DFT results

* rhombohedral nickel carbide: PET-OMat-S (machine-learned potential) formation energy 0.03 eV/atom [experiment: Ni3C (hexagonal, R-3c): formation enthalpy 36 kJ/mol (298 K)]
* NiRu(100) surface (C2/m, #12), 4.2 Å film: LDA mean distance to the nearest neighbour 2.476 Å, distance between the film's outermost nuclei 2.046 Å, shortest distance between two atoms 2.450 Å
* MnCaSi (P4/nmm, #129): GGA-PBE volume 20.0 Å³/atom [experiment: volume 20.81 Å³/atom (diffraction)]
* Fe3Co (Cmmm), (010) surface, 4.0 Å film: GGA-PBEsol magnetic moment 2.46 μB/atom
* HfSSe (C2/m, #12): r2SCAN+D3(BJ) mean spacing of the layers 6.092 Å
* Sc4YN5(100) surface (C2/m, #12), 18.6 Å film: GGA-PBEsol mean distance to the nearest neighbour 2.161 Å, distance between the film's outermost nuclei 17.15 Å, shortest distance between two atoms 2.007 Å
* SnGeSb2Te5 (Cm, #8): GGA-PBE (remark: without LO-TO splitting) highest zone-center phonon 139 cm-1
* W2TaC3 (P-6m2, #187), neutral W monovacancy (V_{W}), 24-atom cell, from the pure elements: PET-OMat-S (machine-learned potential) formation energy 6.64 eV
* Ag (silver), (111) slab, 21.5 Å film: LDA (remark: doubtful: it includes the strain energy of another functional's geometry) surface energy 1.14 J/m2 [experiment: Ag (Fm-3m): mean surface energy 1.14 J/m²]
* NiPtTe2(10-10) surface (P-3m1, #164), 10.8 Å film: optB88-vdW (remark: doubtful: it includes the strain energy of another functional's geometry) surface energy 0.67 J/m2
* SnHfSe2S2 (P1, #1): HSE calculated band gap 0.45 eV
* HfW2MoN4 (Pm): rVV10 (remark: doubtful: it includes the strain energy of another functional's geometry) energy of mixing from W3MoN4 and Hf3MoN4 in the Pmn21 structure -92.54 meV/atom
* ZrNbN2 (Pmma), O substituting for N (next to 2 Nb and 4 Zr), 6.25% O: GGA-PBEsol density of states within about 0.4 eV of the Fermi level 0.382 states/eV per atom
* ordered WS1.75Se0.25 (P3m1, #156), substitutional Fe on the W site (Fe_{W}) (site 1 of 4), 1 in 16: PBE+D3(BJ) substitution energy 2.69 eV
* Al3Rh (Pm-3m, #221): GGA-PBEsol formation energy -0.49 eV/atom
* TiHfGe2O8 (Immm, #71), neutral O monovacancy (V_{O}) (next to 2 Ge and 1 Ti), 36-atom cell: GGA-PBEsol mean outward shift of the defect site's first shell of neighbours 0.076 Å, largest shift of a host atom 0.207 Å
* BiCuSeO (P4/nmm): r²SCAN lattice constant a 3.922 Å, lattice constant c 9.023 Å, density 8.795 g/cm³, mean distance to the nearest neighbour 2.417 Å, shortest distance between two atoms 2.330 Å [experiment: a = 3.929, c = 8.929 Å (powder XRD), density 8.9 g/cm³ (298 K, theoretical density from cell)]
* YSc5N6 (P-3m1), neutral N vacancy (site 2 of 3), 36-atom cell: GGA-PBEsol density of states within about 0.4 eV of the Fermi level 0.140 states/eV per atom
* ordered WS0.25Se1.75 (P3m1, #156), substitutional vanadium on the W site (site 1 of 4), 1 in 12: GGA-PBE (remark: doubtful: it includes the strain energy of another functional's geometry) substitution energy -0.33 eV
* FeSe, As substituting for Se in a sheet, 12.5% As: GGA-PBEsol (remark: doubtful) work function 4.48 eV
* GeS, neutral Ge-on-S antisite in a sheet, 32-atom cell, S-rich: TPSS (remark: doubtful: it includes the strain energy of another functional's geometry) formation energy 2.77 eV
* ordered Zr0.5Ti0.5O2(001) surface (P2/c, #13), 7.6 Å film: SevenNet-l3i5 (machine-learned potential) surface energy 0.93 J/m2
* Ag5PS4Cl2 (Amm2), Si substituting for P, 1 in 4: r²SCAN calculated widest gap near the Fermi level 1.793 eV, calculated gap between filled and empty levels 0.000 eV [experiment: undoped Ag5PS4Cl2 (Amm2): optical gap 2.71 eV (at room temperature, by diffuse reflectance)]
* Sn2KAsBr2(11-20) surface (P-6m2, #187), 4.2 Å film: GGA-PBEsol electron affinity 3.26 eV
* ordered WGe0.5Si1.5(010) surface (Amm2, #38), 9.1 Å film: PET-OMat-S (machine-learned potential) surface energy 1.85 J/m2
* MgO (magnesium oxide), (001) slab, 12.6 Å film: GGA-PBEsol ionization potential 5.27 eV [experiment: MgO (Fm-3m): ionisation energy 6.7 eV (MIES)]
* WZrHfN3(010) surface (Imm2, #44), 8.9 Å film: GGA-PBE surface energy 1.23 J/m2
* SnBiSbTe4 (R3m), sheet, 1 layer: SCAN calculated smallest direct gap 0.844 eV
* Al3Cu (P4/mmm, #123), substitutional Cd on the Al site (Cd_{Al}) (next to 12 Al), 1 in 24: r2SCAN+SOC density of states within about 0.4 eV of the Fermi level 0.328 states/eV per atom
* Ti2AgIn (P4mm), (110) surface, 9.3 Å film: revPBE calculated band gap 0.00 eV
* Cu4ICl3 (P-43m): GGA-PBEsol (remark: doubtful) long-wavelength refractive index (mean over directions) 2.509
* Cu2AgNi (I-4m2, #119): r²SCAN volume 12.6 Å³/atom